tetragonal NaGaTe2 (I4/mcm, No. 140), lattice fixed to that of InGaTe2
functional: HSEsol
computed lowest direct bandgap: 0.984 eV

neptunium (Np) (Im$\bar{3}$m)
functional: PBEsol
B$_0$: 205 GPa
measured: Np (α, Pnma): bulk modulus = 118 GPa (298 K, high-pressure X-ray diffraction)

Ti$_2$MnRh$_2$AuGa$_2$ (P$\bar{4}$m2)
functional: PET-OMat-S (machine-learned potential)
V/N: 14.5 Å³/atom

HfV$_2$WO$_{10}$ (P4), under 10 GPa
functional: r²SCAN
remark: doubtful: two programs disagree under PBEsol
shortest center-to-vertex distance in the W coordination polyhedron: 1.753 angstrom

BeHgCuS3 (Imm2)
functional: HSE06
remark: doubtful: it includes the strain energy of another functional's geometry
formation energy per atom: -0.41 eV per atom

KIrO$_2$ (P$\bar{3}$m1)
functional: Hartree-Fock+SOC
lowest zone-center optical phonon frequency (negative if imaginary): 81.21 cm^-1

Zr$_2$VS$_4$Se$_2$ (P3m1), under 6 GPa
functional: r2SCAN+D3(BJ)
length of lattice vector a: 3.423 angstrom
cell length c: 17.67 angstrom
crystal density: 4.812 g cm⁻³
mean distance to the closest neighbouring atom: 2.517 angstrom
shortest center-to-vertex distance in the Zr coordination polyhedron: 2.523 angstrom
longest center-to-vertex distance in the Zr coordination polyhedron: 2.534 angstrom

MnPt$_2$Ga (Fm$\bar{3}$m)
functional: PBEsol+DMFT
largest local d moment surviving at long times in the paramagnet: 3.867 μ_B
instantaneous d-shell moment (maximum over sites): 3.973 μ_B

MgAu$_2$Ga (Fm$\bar{3}$m)
functional: PBEsol
V/N: 16.8 Å³/atom
measured: MgAu2Ga (P63/mmc): volume = 17.91 Å³/atom (297 K, diffraction)

Fe$_3$SiO (Cmcm)
functional: r²SCAN
V/N: 11.1 Å³/atom

MgZnHg$_2$Te$_4$ (I$\bar{4}$2m)
functional: PBEsol
formation energy per atom: -0.37 eV per atom

In$_5$GaP$_4$Sb$_2$ (Cm)
functional: r²SCAN
formation energy per atom: -0.28 eV per atom

Fe2Rh5Pt (I4/mmm)
functional: PBEsol
V/N: 13.3 Å³/atom

ScTaRuIn (P4mm)
functional: AM05
electronic density of states near the Fermi level (within about 0.2 eV): 0.771 states/eV per atom
mean Fermi speed: 2.344 10⁵ m/s

LiNbIrTl (F$\bar{4}$3m), at the lattice parameters of LiNbIrAl
functional: PBEsol
c$_{44}$: 125.7 GPa
ν (Hill average): 0.360
speed of sound (longitudinal, polycrystalline): 5.136 km/s
polycrystalline transverse sound velocity: 2.405 km/s
Debye temperature (elastic): 332.1 K

magnesium orthogermanate (Mg$_2$GeO$_4$) (I$\bar{4}$2d)
functional: B3LYP
computed lowest direct bandgap: 5.493 eV
measured: Mg2GeO4 (spinel, Fd-3m): optical gap = 5.1 eV (film, spectroscopic ellipsometry)

TlSb$_2$ (P6/mmm)
functional: MACE-MPA-0 (machine-learned potential)
V/N: 29.8 Å³/atom

HfVS$_3$Te (P3m1), under biaxial strain of -3% in the (0001) plane
functional: r2SCAN+rVV10
length of lattice vector a: 3.463 angstrom
cell length c: 12.48 angstrom
crystal density: 5.805 g cm⁻³
mean distance to the closest neighbouring atom: 2.494 angstrom
shortest center-to-vertex distance in the Te coordination polyhedron: 2.784 angstrom
longest center-to-vertex distance in the Te coordination polyhedron: 2.784 angstrom

Cd$_2$Mg$_3$S$_3$Se$_2$ (Imm2), under biaxial strain of -0.8% in the (010) plane
functional: PBEsol
computed E$_{gap}$: 1.74 eV

IrAgCoCu (P3m1)
functional: r²SCAN
electronic density of states near the Fermi level (within about 0.2 eV): 0.576 states/eV per atom
mean Fermi speed: 4.979 10⁵ m/s
degree of spin polarisation around E$_F$: -44.02 %
highest spin moment of any atom: 2.084 μ_B

PuZn$_2$ (P6/mmm)
functional: PBEsol
V/N: 17.6 Å³/atom
measured: PuZn2 (Fd-3m): volume = 19.47 Å³/atom (diffraction)

inverse Heusler Mn$_2$CoGe, under biaxial strain of -2.25% in the (001) plane
functional: SevenNet-0 (machine-learned potential)
E$_{strained}$ − E$_{unstrained}$: 1.323 meV atom⁻¹
mean in-plane normal stress in the tension-positive convention: -0.818 GPa

In$_3$Te$_4$ (R$\bar{3}$m), under uniaxial strain of +3% in the [0001] direction
functional: TM
electronic density of states near the Fermi level (within about 0.2 eV): 0.205 states/eV per atom

HfSn$_2$TiS$_8$ (C2/m), under biaxial strain of +1.2% in the (001) plane
functional: PET-MAD-S 1.6 (machine-learned potential)
V/N: 23.1 Å³/atom